| Compound | Space group | System | experiment | Theory | Remark | Result |
|---|---|---|---|---|---|---|
| alpha-lead(II) oxide | - | 2D slab, 3-layer | - | DFT-LDA | - | electron affinity 2.83 eV |
| Bi4Sb2Te9 | - | sheet | - | HSE06@PBE | - | calculated band gap 1.21 eV |
| Ga2S3 | Imm2 | (100) surface, 7.3 Å film | - | DFT-LDA | - | ionization potential 6.53 eV |
| ordered In0.75Ga0.25Te0.25Se0.75 | #156 | - | - | PBE+D3(BJ) | - | lattice constant a 4.047 Å; lattice constant c 16.62 Å |
| cesium triiodide (CsI3) | #62 | - | a = 11.09, b = 6.86, c = 9.98 Å (diffraction, on the paper's own axes), density = 4.47 g/cm³ (orthorhombic, 298 K) | DFT (PBEsol) | - | lattice constant a 10.83 Å; lattice constant b 6.797 Å; lattice constant c 10.10 Å; density 4.585 g/cm³; mean distance to the nearest neighbour 3.129 Å; shortest distance between two atoms 2.882 Å |
| PdAu2Cu3Sn6 | #146 | - | - | TPSS | doubtful: it includes the strain energy of another functional's geometry | formation energy -0.17 eV per atom |
| ordered CdHf0.5Zr0.5O3 | #146 | neutral point defect Zr_Cd (site 2 of 2), 30-atom cell, chemical potentials of the pure elements | - | DFT (PBE) | - | formation energy -3.32 eV |
| cubic aluminum phosphide | - | (110)-oriented surface, film thickness 5.8 Å | - | DFT (PBE) | - | electron affinity 5.14 eV |
| GeSc2Te4 | #119 | (100)-oriented surface, film thickness 8.7 Å | - | SCAN | - | ionization potential 4.70 eV |
| MnCoP | #189 | - | MnCoP (Pnma): saturation moment per atom = 1.01 μB (powder, magnetization) | DFT-LDA | - | net magnetic moment 0.95 μB per atom |
| CdHfAs2O8 | #119 | - | - | DFT (PBEsol) | without LO-TO splitting | highest zone-center phonon frequency 874 cm⁻¹ |
| ordered AlSe0.5S0.5 | #160 | 2D slab, 3-layer | - | DFT-LDA | - | calculated smallest direct gap 2.338 eV |
| chalcopyrite copper indium diselenide | #122 | (110)-oriented surface, film thickness 8.3 Å | CuInSe2 (chalcopyrite, I-42d): electron affinity = 4.58 eV (300 K) | PBE+D3(BJ) | - | electron affinity 4.22 eV |
| Sn2GePb | #156 | (11-20)-oriented surface, film thickness 9.0 Å | - | DFT-LDA | doubtful | density of states within about 0.2 eV of the Fermi level 0.318 states/eV per atom |
| CrTiZrN3 | Imm2 | (010) surface, 6.6 Å film | - | DFT (PBE) | - | mean distance to the nearest neighbour 2.097 Å; distance between the film's outermost nuclei 4.488 Å; shortest distance between two atoms 2.021 Å |
| CaF2-type cobalt disilicide | - | (110)-oriented surface, film thickness 7.5 Å | - | DFT (PBEsol) | - | mean distance to the nearest neighbour 2.289 Å; distance between the film's outermost nuclei 5.698 Å; shortest distance between two atoms 2.288 Å |